DFT results

[r²SCAN] Ti₂NbWC₃ [Cm, No. 8]: lattice parameter a = 10.12 Å, lattice parameter b = 3.086 Å, unit-cell parameter c = 5.320 Å, crystallographic density Dx = 8.310 g cm⁻³, mean nearest-neighbor separation = 2.109 Å, interaxial angle β in the conventional cell = 100.6 °
[HSE] ZrTi₂Pt₂NiGe₃ [Cm, No. 8]: lattice parameter a = 13.79 Å, lattice parameter b = 4.178 Å, unit-cell parameter c = 5.942 Å, crystallographic density Dx = 9.158 g cm⁻³, mean nearest-neighbor separation = 2.492 Å
[GGA-PBEsol] CrPdNi₆ [P4/mmm, No. 123]: lattice parameter a = 3.524 Å, unit-cell parameter c = 7.070 Å, crystallographic density Dx = 9.654 g cm⁻³, mean nearest-neighbor separation = 2.445 Å
[r²SCAN] PdGa₅ [I4/mcm, No. 140]: lattice parameter a = 6.428 Å, unit-cell parameter c = 9.927 Å, crystallographic density Dx = 7.368 g cm⁻³, mean nearest-neighbor separation = 2.583 Å, shortest Pd–X distance (X in the first shell) = 2.482 Å, d_max from Pd to its first coordination shell = 2.698 Å [experimental value: a = 6.448, c = 10.003 Å (diffraction)]
[GGA-PBEsol] Co₃Ni₂ [P4/mmm, No. 123], +0.75% equibiaxial strain in (110): lattice parameter a = 2.432 Å, unit-cell parameter c = 17.71 Å, crystallographic density Dx = 9.332 g cm⁻³, mean nearest-neighbor separation = 2.432 Å, shortest Co–X distance (X in the first shell) = 2.432 Å, d_max from Co to its first coordination shell = 2.489 Å
[GGA-PBEsol] AlCrRh₄Ga₂ [P4/mmm, No. 123], P = 3 GPa: lattice parameter a = 4.201 Å, unit-cell parameter c = 5.948 Å, crystallographic density Dx = 9.966 g cm⁻³, mean nearest-neighbor separation = 2.568 Å, shortest Al–X distance (X in the first shell) = 2.563 Å, d_max from Al to its first coordination shell = 2.563 Å
[r2SCAN+D3(BJ)] TiNb3S4Se4 [P3m1]: lattice parameter a = 3.404 Å, unit-cell parameter c = 25.07 Å, crystallographic density Dx = 5.088 g cm⁻³, mean nearest-neighbor separation = 2.507 Å, shortest Ti–X distance (X in the first shell) = 2.420 Å, d_max from Ti to its first coordination shell = 2.578 Å
[HSE06+D3] C₆H₁₂Se₂ [P-1, No. 2], P = 0.5 GPa: lattice parameter a = 4.463 Å, lattice parameter b = 9.492 Å, unit-cell parameter c = 10.79 Å, crystallographic density Dx = 1.966 g cm⁻³, mean nearest-neighbor separation = 1.185 Å, shortest C–X distance (X in the first shell) = 1.088 Å
[r²SCAN] TiSiC₂ [P6₃mc, No. 186], [11-20] axis strained uniaxially by -1.5%: lattice parameter a = 3.181 Å, unit-cell parameter c = 10.71 Å, crystallographic density Dx = 3.574 g cm⁻³, mean nearest-neighbor separation = 1.925 Å, shortest Ti–X distance (X in the first shell) = 1.991 Å, d_max from Ti to its first coordination shell = 2.081 Å
[GGA-PBEsol] Co3Ni [P-6m2]: lattice parameter a = 2.461 Å, unit-cell parameter c = 7.969 Å, crystallographic density Dx = 9.357 g cm⁻³, mean nearest-neighbor separation = 2.444 Å, shortest Ni–X distance (X in the first shell) = 2.452 Å, d_max from Ni to its first coordination shell = 2.461 Å
[r²SCAN] LaNiNb₂O₇Cl [P4/mmm, No. 123]: lattice parameter a = 3.851 Å, unit-cell parameter c = 11.88 Å, crystallographic density Dx = 5.004 g cm⁻³, mean nearest-neighbor separation = 2.048 Å
[r2SCAN+D3(BJ)] Se [C2/m, No. 12] (remark: doubtful): lattice parameter a = 5.238 Å, unit-cell parameter c = 4.075 Å
[r²SCAN] CoAg2Cu2Al5 [Cm]: lattice parameter a = 12.35 Å, lattice parameter b = 4.122 Å, unit-cell parameter c = 6.935 Å, crystallographic density Dx = 6.004 g cm⁻³, mean nearest-neighbor separation = 2.475 Å, interaxial angle β in the conventional cell = 122.8 °
[GGA-PBEsol] GdMn₂Si₂ [I4/mmm, No. 139]: lattice parameter a = 3.858 Å, unit-cell parameter c = 10.26 Å, crystallographic density Dx = 7.032 g cm⁻³, mean nearest-neighbor separation = 2.470 Å, shortest Si–X distance (X in the first shell) = 2.338 Å, d_max from Si to its first coordination shell = 2.489 Å [experimental value: a = 3.947 Å (X-ray diffraction)]
[r²SCAN] Y₄SeTe₅ [C2/m, No. 12], +1.2% equibiaxial strain in (010): lattice parameter a = 19.05 Å, lattice parameter b = 4.281 Å, unit-cell parameter c = 8.784 Å, crystallographic density Dx = 5.124 g cm⁻³, mean nearest-neighbor separation = 3.007 Å, shortest Se–X distance (X in the first shell) = 3.063 Å
[HSE] Ti2FePdSb2 [I-42d], at 2.5 GPa: lattice parameter a = 5.975 Å, unit-cell parameter c = 11.79 Å, crystallographic density Dx = 7.916 g cm⁻³, mean nearest-neighbor separation = 2.537 Å